DFT results

α-Sn in Fd-3m, (111) surface, 15.1 Å film, hydrogen-capped | r²SCAN | distance between the film's outermost nuclei other than H 12.19 Å | shortest distance between two atoms other than H 2.826 Å
Sr₄HfNb₃O₁₂ in P1̄ | PBEsol | volume 13.0 Å³ per atom
fct CoPt | WC | net moment 1.13 μB per atom [observed: net moment 1.2 μB/atom]
NbAs(110) surface in I4₁md, t_film = 7.3 Å | PBEsol | work function 4.12 eV
Au in Im3̄m | EAM (force field) | volume 17.3 Å³ per atom [observed: Au (Fm-3m): volume 16.88 Å³/atom (293 K, diffraction)]
ordered Mg₀.₅Zn₀.₅O(010) surface in Cm, t_film = 8.2 Å | LDA | electron affinity 3.97 eV
Sc3Sb3SeS2Te6, sheet | PBE (remark: doubtful) | electron affinity 2.64 eV
Sn₄TeS₃Se₄ in P3m1 | optB86b-vdW | hole mass (harmonic mean over directions) 0.632 m_e
ScAlN2 in P4/mmm | PET-OMAD-S (machine-learned potential) | volume 9.9 Å³ per atom
CSi₄(010) surface in C2/m, t_film = 7.0 Å | PBEsol | mean distance to the nearest neighbour 1.981 Å | distance between the film's outermost nuclei 6.395 Å | shortest distance between two atoms 1.416 Å
ZrSb, film with its surfaces parallel to the (001) planes, thickness: approx. 8 Å | PBEsol | work function 3.98 eV
WMo₆(112̄0) surface in R3̄, t_film = 17.6 Å | PBE (remark: doubtful: it includes the strain energy of another functional's geometry) | surface energy 3.13 J/m²